When InAl3P2As2 (P-4m2) (+2% uniaxial strain along [110]) is calculated with r2SCAN (remark: without LO-TO splitting), the highest-frequency Γ mode without LO–TO splitting is 422 cm^-1.
We ran MACE-MPA-0+D3(BJ) (machine-learned potential) on tetragonal SrC₂ (-3% biaxial strain in the (001) plane) and found that its mean atomic volume is 17.4 Å3/atom. As measured, unstrained SrC2 (I4/mmm) has a volume of 19.09 Å³/atom (diffraction).
When Zr₂AgIn (Pmmm) is calculated with HISS, the density of states N(E) averaged over approximately E_F ± 0.2 eV is 0.488 states/eV per atom, the average band velocity magnitude at E_F is 5.900 10⁵ m/s, the polycrystalline shear modulus in the Voigt-Reuss-Hill approximation is 47.20 GPa, the E_VRH is 123.3 GPa, the VRH Poisson's ratio is 0.306 and the longitudinal wave velocity of the polycrystalline aggregate is 4.583 km s⁻¹.
We ran HSE12 on In₃P₂As (P3m1) and found that its calculated minimum direct band gap is 1.280 eV.
We ran r2SCANh on YSc5AlN7 (R3m) and found that its calculated minimum direct band gap is 2.005 eV.
We ran PBEsol+U on AgCd₂AlO₄ (I-42m) and found that its mean atomic volume is 14.3 Å3/atom.
When ZrNi₆Al (P4/mmm) (-3% biaxial strain in the (110) plane) is calculated with vdW-DF-cx, the calculated band-gap energy is 0.00 eV.
When YNi₃Ag₂ (P6/mmm) is calculated with PBEsol, the mean atomic volume is 15.5 Å3/atom.
We ran PBEsol on Cu₂MgSiTe₄ (I-42m) and found that its θ_D^el is 221.4 K.
When ZnPSe (Pmn2₁) (on the lattice of CoPSe) is calculated with LDA, the density of states N(E) averaged over approximately E_F ± 0.2 eV is 0.320 states/eV per atom.
We ran r2SCAN on In₂S₂Te (Cc) and found that its hole conductivity effective mass (directional harmonic mean) is 0.673 m0 and its maximum phonon frequency at Γ (simulation cell) is 346.1 cm^-1.
We ran HSE06 on CdSbP (C2) and found that its calculated minimum direct band gap is 1.356 eV.